Calculated properties

At the r2SCAN meta-GGA level, PtN2 (Pa-3) (+1.5% uniaxial strain along [001], other dimensions held) shows a lowest zone-center optical phonon frequency (negative if imaginary) of 175.6 1/cm, an average electronic part of the relative permittivity of 18.82 and a static refractive index n(0) averaged over directions of 4.338.
At the DFT (PBEsol) level, W3Ta (Pm-3n) (remark: doubtful) shows a DOS within ~0.2 eV of EF of 0.668 states/eV per atom.
According to DFT (PBEsol), BaHN (I4mm) has a Debye temperature (elastic) of 254.1 K.
At the DFT (PBEsol) level, CaFeBiHfO6 (R3) (remark: not the ground state) shows a cell volume per atom of 13.2 Å^3/atom.
At the PET-OMat-S (machine-learned potential) level, Li2HgSnTeSe3 (Cm) shows a lowest zone-center optical phonon frequency (negative if imaginary) of 34.22 1/cm.
At the EV93 level, LuScCu2O4 (P-3m1) shows a calculated energy band gap of 2.58 eV.
At the DFT-LDA level, ZnSc2O (R3m) shows a cell volume per atom of 14.3 Å^3/atom.
At the DFT (PBEsol) level, rock salt GaN shows a cell volume per atom of 9.4 Å^3/atom. In the lab, GaN (P63mc) shows a volume of 11.52 Å³/atom (diffraction).